Computed values

crystal; space group; system; functional; result; experiment
ordered Hf₀.₇₅Zr₀.₂₅Se₁.₇₅Te₀.₂₅; P3m1; neutral V_Hf (site 2 of 3), supercell of 36 atoms; r2SCAN+D3(BJ); "average outward displacement of the defect's nearest neighbors -0.107 Å; greatest distance moved by any host atom 0.129 Å"; -
YVO4; I41/amd; -; M06-2X; "computed largest gap near EF 7.751 eV; computed energy separation between the highest filled and lowest empty states 7.751 eV"; band gap 3.8 eV (zircon, single crystal, optical absorption and reflectance)
Fe₃N₂; Pnma; (001) surface, d_slab = 5.5 Å; SevenNet-l3i5 (machine-learned potential); surface energy σ 1.3 J/m²; -
Y4P4Te3Se; Cm; -; PET-MAD-S 1.6 (machine-learned potential); "transverse elastic wave velocity in the polycrystal 2.527 km/s; ΘD (elastic) 290.0 K"; -
C40 moly disilicide; -; Na_Si, sublattice concentration 1/18; DFT-PBEsol; energy of substitution 3.1 eV; -
Y₂ZnAl; Fm-3m; Mg_Zn, sublattice concentration 1/8; DFT-r2SCAN; "unit-cell edge length a 7.203 Å; average distance from the dopant site to its 8 nearest neighbors 3.205 Å; ΔV_atom/V_atom 0.911 %"; -
RbAgO₂; C2/c; -; DFT-HSE06; shortest interatomic distance 1.986 Å; -
Zn5S4Te; I-4; (100) surface, 17.4 Å film; DFT-r2SCAN; E_vac − E_VBM 5.9 eV; -